Simulation summary

Compound; Space group; Case; Theory; Remark; Result; measured
AlGaInSb3; Pm; -; r2SCAN meta-GGA; -; DOS near EF (about ±0.4 eV) 0.436 states/eV per atom; -
F6Li2Pb; P321; -; r2SCAN meta-GGA; -; "density 5.234 g cm⁻³; ⟨dNN⟩ 1.997 Å; unit-cell parameter a 8.895 Å; cell length c 4.655 Å; average distance from the Pb site to its 6 nearest neighbors 2.076 Å"; -
C10H10Cl2HgN6O2; P-1; at 1 GPa; HSE06+D3; -; average volume per atom 10.5 Å3/atom; C10H10Cl2HgN6O2 (P-1) at ambient pressure: volume = 11.54 Å³/atom (298 K, diffraction)
C4MoSi2Zr; P3m1; ordered, space group P3m1, 20% unlike pairs; r2SCAN+D3(BJ)-ATM; -; average volume per atom 12.3 Å3/atom; -
Cu13Pd2; P-1; +3% (001) biaxial strain; HISS; -; DOS near EF (about ±0.4 eV) 0.217 states/eV per atom; -
FeP2W; P-6m2; -; HSE06 hybrid DFT; doubtful: the average over energy may be far from the value at the Fermi level itself, and can even change the other way; DOS near EF (about ±0.4 eV) 0.362 states/eV per atom; -
CsKTeF6; P312; +3.6% shear strain between [0001] and [11-20]; DD-RSH-CAM; -; "calculated minimum direct band gap 8.498 eV; median optical transition energy E_med 15.90 eV"; -
GeMg4Sb8Sn3; P1; -; DFT (PBEsol); -; average volume per atom 33.6 Å3/atom; -
Sr2PtCu; P63/mmc; -1.5% biaxial strain in the (0001) plane; DFT (PBEsol); -; "DOS near EF (about ±0.2 eV) 0.679 states/eV per atom; E_strain 4.739 meV per atom; mean in-plane normal stress in the tension-positive convention -1.655 GPa"; -
Fe3SnS2; P63/mmc; -; DFT-LDA; -; lowest zone-centre optic mode frequency (negative when imaginary) 21.04 cm-1; -
F3In2P3Sc2; C2; uniaxial strain ε = +3% along [010]; DFT (PBEsol); -; calculated minimum direct band gap 0.505 eV; -
Pb7STe6; C2/m; +0.5% (001) biaxial strain; r2SCAN meta-GGA; -; electron effective mass 0.21 m_e; -